Computed values

[SCAN] HfSnSSe₃ in P3m1, neutral missing Se atom (VSe) (site 3 of 3), 24-atom supercell (remark: doubtful: the moment doesn't fit the electron count, so bands are partly filled on this k-mesh): M_tot per cell = 1.444 μB, largest single-site spin moment (m_max) = 0.219 μB
[DFT (PBE)] diamond cubic Si in Fd-3m: calculated Eg = 0.6 eV [observed: band gap 1.1 eV (diamond cubic)]